DFT results

1. Zr4GaSnC2 [P-6m2, #187], neutral antisite tin on the gallium sublattice, 32-atom cell, μ_i = μ_i(pure element): HSE06 (remark: doubtful: it includes the strain energy of another functional's geometry) E_f -0.3 eV
2. Hf2Sn2S5Se3 [P3m1, #156], neutral sulfur vacancy defect (site 5 of 5), 48-atom host supercell: r2SCAN+D3(BJ)-ATM (remark: doubtful: the moment doesn't fit the electron count, so bands are partly filled on this k-mesh) M_tot per cell 1.543 μ_B, largest atomic spin magnetic moment 0.167 μ_B
3. K4CdBr6 [R-3c, #167], neutral interstitial copper atom, 44-atom cell, μ_i = μ_i(pure element): r2SCAN+D3(BJ)-ATM (remark: doubtful: it includes the strain energy of another functional's geometry) E_f 3.0 eV
4. FeAu2Zn [Fm-3m, #225]: PBEsol+DMFT maximum long-time d-shell magnetic moment in the paramagnetic phase 2.567 μ_B, largest instantaneous d-shell magnetic moment 2.709 μ_B
5. D88 pentatitanium trisilicide, yttrium on the titanium site (8-fold site), 1 out of 20: r2SCAN unit-cell parameter a 7.496 Å, cell parameter along the c axis 5.194 Å, avg. dopant–NN distance (8 neighbors) 2.740 Å, lattice volume change on a per-atom basis 3.036 %
6. RhNiCu2Al4 [Amm2, #38], neutral aluminum vacancy defect (site 2 of 2), 32-atom cell, μ_i = μ_i(pure element): MACE-MPA-0 (machine-learned potential) E_f 1.6 eV
7. m-hafnia, (100) slab, film 10.0 angstroms in thickness: r2SCAN γ_surf 1.9 J/m^2
8. La2CoCrO6 [R-3, #148]: r2SCANh (remark: doubtful) calculated width of the largest electronic gap close to E_F 2.297 eV, calculated occupied-unoccupied gap 2.297 eV
9. SrMo6Se8 [R-3], P substituting for Se (3-fold site), 1 in 16: optPBE-vdW (remark: doubtful: it includes the strain energy of another functional's geometry) substitution energy 1.0 eV
10. Ti2RuRhCo2Al2 [P-4m2, #115]: PBEsol net magnetization 0.0 Bohr magnetons per atom
11. Y4SnBi2 [I-42d, #122], lead on the tin site, 1 out of 4: AM05 average DOS within approximately ±0.4 eV of the Fermi level 0.877 states/eV per atom
12. TaTiSi [P4/mbm]: HSE06 average DOS within approximately ±0.4 eV of the Fermi level 0.458 states/eV per atom, VRH shear modulus G 139.3 GPa, aggregate Young's modulus Y (VRH) 337.2 GPa, elastic constant C11 350.0 GPa, elastic constant C12 136.4 GPa, elastic constant C13 102.2 GPa
13. ScCuGa2 [Cmcm]: PET-OMAD-S (machine-learned potential) atomic volume 16 Å^3/atom
14. PtPd8Sn2 [Immm, #71], (001) slab, film 11.8 angstroms in thickness: r2SCAN average DOS within approximately ±0.2 eV of the Fermi level 0.529 states/eV per atom
15. Sr2PtNi3Ge4 [C222, #21], zinc on the nickel site (4-fold site), 1 out of 9: MACE-MPA-0 (machine-learned potential) substitution energy 0.1 eV
16. TiNbWAl [P4mm, #99], (110) slab, film 9.2 angstroms in thickness: r2SCAN+D3(BJ)-ATM γ_surf 2.6 J/m^2
17. CoNiGe [P-62m], (10-10) surface, 17.1 Å film: r2SCAN average DOS within approximately ±0.2 eV of the Fermi level 0.645 states/eV per atom, DOS spin polarization near E_F -41.24 %, largest atomic spin magnetic moment 1.698 μ_B
18. Pt2CuZn [R-3m, #166], neutral zinc vacancy defect, 36-atom cell, μ_i = μ_i(pure element): PBEsol (remark: doubtful: it relaxed to a cell whose proportions differ from the given one's by over 8%) E_f 1.1 eV
19. ScRhAu2 [P4/mmm, #123]: r2SCAN unit-cell parameter a 3.956 Å, cell parameter along the c axis 4.227 Å
20. Ti8Si2CN3 [Cm, #8]: HSE06 atomic volume 12 Å^3/atom
21. SnZnO2 [Pm, #6], neutral tin self-interstitial, 32-atom host supercell: vdW-DF2 calculated width of the largest electronic gap close to E_F 0.569 eV, calculated occupied-unoccupied gap 0.569 eV
22. Mg2ZrRh [F-43m, #216], indium on the magnesium site (next to 4 Mg and 4 Zr), 1 out of 16: vdW-DF2 average DOS within approximately ±0.4 eV of the Fermi level 0.792 states/eV per atom
23. Na2Te3Mo3O16 [C2], neutral Na interstitial, 24-atom cell: MN15 (remark: doubtful) calculated width of the largest electronic gap close to E_F 3.530 eV [experiment: undoped Na2Te3Mo3O16 (C2): band gap = 2.95 eV]
24. Ba4La4Sb3As [Amm2, #38]: PBEsol (remark: doubtful: it relaxed to a cell whose proportions differ from the given one's by over 8%) compression modulus 35 GPa